Sc4As3Te in P63/mmc
functional: DFT (r2SCAN)
unit-cell parameter a: 3.939 Å
unit-cell edge length c: 25.80 Å

ordered PbSe0.5Te0.5 in Pmm2, #25
functional: mBJ
calculated largest energy gap near the Fermi level: 0.960 eV
calculated energy of the lowest unoccupied state relative to the highest occupied state: 0.960 eV
experiment: PbSe0.5Te0.5 (alloy, Fm-3m): band gap = 0.3 eV (300 K, optical gap)

Nb5V in C2/m, #12, (010) surface plane, 13.6 Å film
functional: hybrid DFT (HSE06)
remark: doubtful: it includes the strain energy of another functional's geometry
surface energy γ: 2.11 J/m^2

Hf5NbAl2C4 in P3m1, #156, C_{i}^{0} defect, 36-atom cell, from the pure elements
functional: rSCAN
remark: doubtful: it includes the strain energy of another functional's geometry
formation energy: 0.47 eV

ZrAuZn2, (110)-oriented film, about 9 Å thick, with Ga for the outermost Zn
functional: DFT (r2SCAN)
workfunction: 4.20 eV

TaW2Mo4 in I4mm, (110) surface, 8.9 Å film
functional: DFT (r2SCAN)
surface energy γ: 3.19 J/m^2

RaCd2Sb2 in P-3m1, #164
functional: HISS+SOC
calculated min. direct gap: 0.473 eV

sodium peroxide in Immm, #71, (010) surface plane, 4.8 Å film
functional: DFT (PBEsol)
E_vac − E_VBM: 3.49 eV

La3In2, (010) film, about 7 Å thick, with Pb for the outermost In
functional: DFT (PBEsol)
workfunction: 3.84 eV

NiAg6Zn in P4/mmm, #123
functional: DFT (PBEsol)
density of states within about 0.4 eV of the Fermi energy: 0.403 states/eV per atom

Hf5S5Se3Te2 in Cm, neutral S vacancy (site 3 of 5), 30-atom cell, from the pure elements
functional: HSE06+D3(BJ)
remark: doubtful: it includes the strain energy of another functional's geometry
formation energy: 5.15 eV

face-centered cubic metallic rhodium, (001) surface plane, 5.7 Å film
functional: DFT-LDA
remark: doubtful: it includes the strain energy of another functional's geometry
surface energy γ: 2.99 J/m^2